Calculated properties

CAM-B3LYP run on ZnSnO3 (space group #38) finished: theoretical band gap = 5.22 eV; vs measured: ZnSnO3 (R-3): band gap = 3.7 eV (powder, optical absorption)
WC run on RbIrSe2 (space group #166), in the unit cell of KIrSe2 finished: theoretical band gap = 0.87 eV